Computed values

Within r2SCAN, La₂Rh₃Ir₂B₄ in Fmmm is found to have a volume of 14.4 Å^3/atom.
KLiP₂O₆ in P2₁ was studied in r2SCAN, where its volume equals 14.2 Å^3/atom. Measurements on KLiP2O6 (P21/c) find a volume of 13.83 Å³/atom (diffraction).
Within r²SCAN+U, Li₃Fe₅Mo₂O₁₀ in P1̄ is found to have a volume of 10.0 Å^3/atom.
Within r²SCAN+rVV10, PbPdCl6 in R-3m is found to have a volume of 25.8 Å^3/atom.